Q: What does r2SCAN+rVV10 give for hcp Ni (space group P63/mmc)?
A: The near-Fermi-level density of states (DOS, window half-width ≈ 0.4 eV) is 1.403 states/eV per atom, the spin polarisation of the electronic states near the Fermi level is -78.38 % and the highest spin magnetic moment among all atomic sites is 0.717 μ_B.
When Ni (Fm-3m) is measured, the ordered moment is 0.62 μB (for Ni, neutron scattering).